## trigonal LaSi₂Ge₂ in P3̄m1
MACE-MPA-0 (machine-learned potential) results
C44: 41.08 GPa
νH: 0.390
polycrystalline longitudinal elastic wave velocity vl: 4.016 km s⁻¹
transverse acoustic velocity vT in polycrystalline form: 1.705 km s⁻¹
Debye temperature from elastic wave velocities: 205.3 K

## tetragonal NbWSi₄ in P4/mmm
GGA-PBEsol results
formation energy: -0.51 eV per atom

## rock salt ScAs
GGA-PBE results
orientationally averaged unscreened plasma frequency: 2.885 eV
directionally averaged resistivity–mean free path product: 42.02 10⁻¹⁶ Ω m²
νH: 0.241
polycrystalline longitudinal elastic wave velocity vl: 5.721 km s⁻¹
transverse acoustic velocity vT in polycrystalline form: 3.342 km s⁻¹
Debye temperature from elastic wave velocities: 402.2 K

## hexagonal W₂MoN₃ in P6̄m2
LDA results
formation energy: -0.62 eV per atom

## hexagonal SrZn₅ in P6/mmm
GGA-PBE results
density of electronic states g(E) within roughly 0.2 eV on either side of the Fermi level: 0.400 states/eV per atom

## trigonal PtAg₂ in P3̄m1
PW91+SOC results
computed bandgap energy: 0.00 eV

## tetragonal GaAl₂SbAs₂ in I4̄m2
PET-OMAD-S (machine-learned potential) results
bulk modulus: 59 GPa

## CdCl2-type CdBr₂ in R3̄m, [112̄0] axis strained uniaxially by +4.5%
PBE+D3(BJ) results
length of lattice vector c: 18.62 Å
theoretical density: 5.106 g/cm³
mean nearest-neighbor separation: 2.759 Å
shortest Br–neighbor distance in the first coordination shell: 2.759 Å
largest Br–ligand distance in the first coordination shell: 2.838 Å
mean transverse normal strain: -1.401 %
experimental value: unstrained CdBr2 (CdCl2 type, R-3m): c = 18.67 Å; unstrained CdBr2 (R-3m): density 5.19 g/cm³ (298 K)

## trigonal GeSi₃ in P3m1, -1.5% uniaxial deformation along [0001], cell otherwise fixed
GGA-PBEsol results
remark: doubtful: the gap is so narrow that the bands may be inverted
direction-averaged hole mass mh (harmonic mean): 0.206 mₑ

## rhombohedral Ti₃CN in R3m
GGA-PBEsol results
theoretical density: 4.973 g/cm³
mean nearest-neighbor separation: 2.075 Å
unit cell dimension a: 3.020 Å
length of lattice vector c: 21.51 Å
average first-shell bond length around the Ti site: 2.103 Å

## tetragonal NiCuAl in I4mm
GGA-PBEsol results
lowest q = 0 optical phonon frequency ν_opt (minus sign if imaginary): 205.6 cm^-1

## Heusler NbRu₂Al
PET-OMAD-S (machine-learned potential) results
GH: 125.8 GPa
Young's modulus E in the Hill approximation: 319.1 GPa
C11: 402.4 GPa
C12: 143.5 GPa
C44: 123.4 GPa
νH: 0.269

## SiO2 in I41/amd
revPBE+D3(BJ) results
formation energy: -2.57 eV per atom
experimental value: SiO2 (α quartz, P3121): formation enthalpy -911 kJ/mol (298.15 K)

## NiAs-type IrSn in P6₃/mmc, +1.6% (0001) biaxial strain, out-of-plane dimension fixed
optB88-vdW results
computed bandgap energy: 0.00 eV

## cubic Si₇Ge in P4̄3m
GGA-PBE results
polycrystalline longitudinal elastic wave velocity vl: 7.872 km s⁻¹
transverse acoustic velocity vT in polycrystalline form: 4.757 km s⁻¹
Debye temperature from elastic wave velocities: 569.0 K

## tetragonal Hf₄CN₂ in I4/mmm
PET-MAD-S 1.6 (machine-learned potential) results
C44: 142.9 GPa
νH: 0.193
polycrystalline longitudinal elastic wave velocity vl: 5.414 km s⁻¹
transverse acoustic velocity vT in polycrystalline form: 3.338 km s⁻¹
Debye temperature from elastic wave velocities: 460.1 K

## AlN, [11̄00] axis strained uniaxially by -3%
MEAM (force field) results
mean atomic volume: 10.4 Å³/atom
experimental value: unstrained AlN (P63mc): volume 10.43 Å³/atom (diffraction)

## hexagonal ReC₂ in P6₃/mmc, fixed ReB₂ cell
GGA-PBEsol results
density of electronic states g(E) within roughly 0.2 eV on either side of the Fermi level: 0.563 states/eV per atom
orientationally averaged unscreened plasma frequency: 8.281 eV
in-plane Drude plasma frequency: 7.903 eV
ωp ∥ c: 8.990 eV
directionally averaged resistivity–mean free path product: 4.736 10⁻¹⁶ Ω m²
in-plane ρλ product: 5.638 10⁻¹⁶ Ω m²

## argutite (GeO₂), at 8 gigapascals
HSE06@PBE results
computed bandgap energy: 3.86 eV
experimental value: GeO2 (rutile, P42/mnm) at ambient pressure: band gap 4.68 eV

## 3C-SiC, [001] axis strained uniaxially by -3%
LDA results
remark: doubtful: the result may have an error that comes from the set-up or the analysis
electron band mass: 0.30 mₑ
experimental value: unstrained SiC (zincblende, F-43m): electron mass 0.31 m_e

## trigonal Y₂O₃ in P3̄m1, fixed La₂O₃ cell
r²SCAN results
computed direct band gap: 4.210 eV
experimental value: unstrained Y2O3 (Ia-3): band gap 5.5 eV

## layered LiRhO₂, [112̄0] axis strained uniaxially by +0.8%
GGA-PBEsol results
length of lattice vector c: 13.88 Å
theoretical density: 6.287 g/cm³
mean nearest-neighbor separation: 2.077 Å
shortest Rh–neighbor distance in the first coordination shell: 2.053 Å
largest Rh–ligand distance in the first coordination shell: 2.056 Å
mean transverse normal strain: -0.267 %
experimental value: unstrained LiRhO2 (CsCl2I type, R-3m): a = 3.02, c = 14.3 Å

## trigonal GeSSe in P3m1
LAK results
remark: doubtful: it includes the strain energy of another functional's geometry
formation energy: -0.11 eV per atom

## cubic Y₃ScNi₄Bi₄ in P4̄3m
PET-OMAD-S (machine-learned potential) results
mean atomic volume: 21.2 Å³/atom

## antifluorite Na₂Se, at 1 gigapascals
GGA-PBE results
electron band mass: 0.24 mₑ

## cubic LiZnP in F4̄3m
LDA results
mean atomic volume: 14.7 Å³/atom
experimental value: volume 16.08 Å³/atom (diffraction)

## rock-salt LiCl in Fm-3m
GGA-PBEsol results
remark: doubtful
direction-averaged hole mass mh (harmonic mean): 1.107 mₑ

## B4SbP3 in P-43m
GGA-PBEsol results
polycrystalline longitudinal elastic wave velocity vl: 8.864 km s⁻¹
transverse acoustic velocity vT in polycrystalline form: 5.663 km s⁻¹
Debye temperature from elastic wave velocities: 788.4 K

## T2-MgAl₂C₂ in P3̄m1, (112̄0) biaxial strain, ε = +0.8%
HSE results
computed bandgap energy: 2.50 eV

## Hf2CO in R-3m
MACE-MPA-0 (machine-learned potential) results
remark: without LO-TO splitting
ω_max(Γ): 454 cm^-1

## InN, at 10 gigapascals
GGA-PBEsol results
GH: 48.90 GPa
Young's modulus E in the Hill approximation: 134.5 GPa
C11: 252.6 GPa
C12: 156.9 GPa
C13: 136.8 GPa
C33: 257.0 GPa
experimental value: InN (P63mc): C11 225 GPa (film, grazing-incidence inelastic x-ray scattering), C13 108 GPa (film, grazing-incidence inelastic x-ray scattering), C33 265 GPa (film, grazing-incidence inelastic x-ray scattering); InN (P63mc) at ambient pressure: C12 104 GPa (298 K)

## tetragonal BeZnS₂ in P4̄m2, [001] axis strained uniaxially by -3.6%
GGA-PBE results
electron band mass: 0.47 mₑ